HSE06@PBE gives CaMg2As2 in P-3m1 a calculated minimum direct band gap of 2.410 eV. PET-OMAD-S (machine-learned potential) gives orthorhombic AlInPAs in Pmm2 (ε_biax = -1.5% in the (001) plane) a strain energy E_s of 3.146 meV/atom and a mean biaxial stress (tension positive) of -1.414 GPa. PET-MAD-S 1.6 (machine-learned potential) gives trigonal Ti3CN2 in P-3m1 a B_0 of 252 GPa. PBE predicts that trigonal ZnSiN2 in P3m1 (remark: without LO-TO splitting) has a highest phonon wavenumber at q = 0 (without LO–TO splitting) of 985 1/cm. PBEsol predicts that pyrite FeS2 has a Hill-averaged Poisson ratio of 0.175, a polycrystalline longitudinal sound velocity of 8.550 km s⁻¹, an aggregate shear-wave velocity V_S of 5.368 km s⁻¹ and a θ_D from elastic constants of 756.1 K. In the lab, FeS2 (Pa-3) shows a Poisson's ratio of 0.137 (pyrite), a longitudinal speed of sound of 8.4 km/s (pyrite), a transverse speed of sound of 5.01 km/s (from the shear modulus and density) and a Debye temperature of 645 K (pyrite, calorimetric). PBEsol predicts that rock-salt LaTe in Fm-3m (at 1.5 GPa) has a volume per atom of 32 Å^3/atom. Measurements on LaTe (Fm-3m) at ambient pressure find a volume of 33.22 Å³/atom (diffraction). r²SCAN predicts that rock salt ScSe in Fm-3m has a DOS near E_F (about ±0.2 eV) of 0.602 states/eV per atom, an average band velocity magnitude at E_F of 6.650 10⁵ m/s, a polycrystalline shear modulus in the Voigt-Reuss-Hill approximation of 44.82 GPa, a Hill-averaged Young's modulus of 115.0 GPa, a C11 of 210.8 GPa and a C12 of 27.29 GPa. r²SCAN predicts that D022 Ni3Ta has a θ_D from elastic constants of 420.2 K.